Computed values

At the r2SCAN+rVV10 level, USnTe (P4/nmm) shows an average interband ε₂ between 800 and 2500 nm of 31.

According to HSE, AlCrF6 (P-31c) has a largest sphere-integrated Cr moment magnitude of 2.44 Bohr magnetons.

According to r²SCAN, Hf10C9 (C2/c) has a mean Hf Bader volume of 12.3 Å3 and a mean C Bader volume of 14.1 Å3.

According to r2SCAN+rVV10, KBr2Cl6 (C2/c) has a plasma energy of 0.98 eV, an rms Fermi velocity ⟨v_F²⟩^(1/2) of 1.52 ×10⁵ m/s, a ρ0 × λ of 86.1 ×10⁻¹⁶ Ω m², a minimum plasma energy ħω_p of 0.73 eV, a plasma frequency along the direction where it is highest of 1.09 eV and a ρλ product along the best axis of 72.2 ×10⁻¹⁶ Ω m².

At the r²SCAN level, LiGaSi2O6 (P21/c) shows a mean Li Bader volume of 3.3 Å3, a mean Ga Bader volume of 6.9 Å3, a mean Si Bader volume of 2.7 Å3 and a mean O Bader volume of 14.2 Å3.

According to r²SCAN, Re2Tm5O12 (C2/m) has a mean atomic volume of 13 Å3/atom. In the lab, it shows a volume of 13.16 Å³/atom (293 K, diffraction).

At the r²SCAN level, InRh5Sr2B2 (P4/mbm) shows a formation energy per atom of -0.5 eV/atom.

According to r²SCAN, MnLaSbO (P4/nmm) has a magnitude of the Mn spin magnetic moment with spin-orbit coupling of 4.07 Bohr magnetons.